First-principles data

When 6H-SiC (started as P63mc) is calculated with PBEsol, the εs is 10.6. In experiments on it, the static permittivity is 9.7 (6H, 298 K).
We ran PBE on InAl2 (space group P-3m1) and found that its second-order elastic constant C13 is 38.00 GPa, its second-order elastic constant C33 is 74.02 GPa, its second-order elastic constant C44 is 1.16 GPa and its Poisson's ratio from the Hill-averaged bulk and shear moduli is 0.444.
We ran PBE+D3(BJ) on MgAl2SiO6 (space group P-3m1) (-1.5% biaxial strain in the (0001) plane) and found that its electron band mass is 0.48 m0.
We ran PBEsol on Mo5Ag2 (space group Fmmm) and found that its cell volume per atom is 15.7 Å^3/atom.
We ran PBE on WSi2C3 (space group P3m1) and found that its N(E) within ~0.2 eV of EF is 0.267 states/eV per atom, its unscreened plasma energy averaged over polarisation directions is 2.760 eV, its ħω_p,ab is 3.142 eV, its Drude ħω_p (c-axis component) is 1.767 eV, its product of resistivity and electron mean free path, averaged over directions is 23.87 10⁻¹⁶ Ω m² and its (ρλ)_ab is 18.68 10⁻¹⁶ Ω m².
When In2GaSb3 (space group Imm2) is calculated with PET-OMat-S (machine-learned potential) (remark: without LO-TO splitting), the maximum zone-center phonon frequency (no LO-TO splitting) is 191 cm-1.
We ran GFN1-xTB (tight binding) on bromargyrite (AgBr) (at 1 GPa) and found that its cell volume per atom is 24.7 Å^3/atom. In experiments on AgBr (Fm-3m) at ambient pressure, the volume is 24.04 Å³/atom (diffraction).
When alpha-Si3N4 (space group P31c) (at 1.5 GPa) is calculated with PBE, the calculated lowest direct bandgap is 4.733 eV. In experiments on Si3N4 (P31c) at ambient pressure, the optical gap is 5.6 eV (powder, diffuse reflectance edge).
We ran PBE+D3(BJ) on W3ReSe8 (space group P-6m2) (at 4.5 GPa) and found that its length of lattice vector a is 3.219 Å, its lattice parameter c is 24.60 Å, its D_calc is 10.30 g/cm³, its average nearest-neighbor distance is 2.517 Å, its d_min(Se–first shell) is 2.516 Å and its longest Se bond length in the first coordination shell is 2.518 Å.
We ran PBEsol on GeTaCSn (space group P3m1) and found that its length of lattice vector a is 3.314 Å, its lattice parameter c is 7.574 Å, its D_calc is 8.859 g/cm³ and its average nearest-neighbor distance is 2.207 Å.
When KLaCr2O6 (space group P4/mmm) (at 8 GPa) is calculated with PET-OMat-S (machine-learned potential) (remark: without LO-TO splitting), the maximum zone-center phonon frequency (no LO-TO splitting) is 576 cm-1.
When Ge8Si7C (space group Cm) (at 6 GPa) is calculated with LDA, the cell volume per atom is 18.3 Å^3/atom.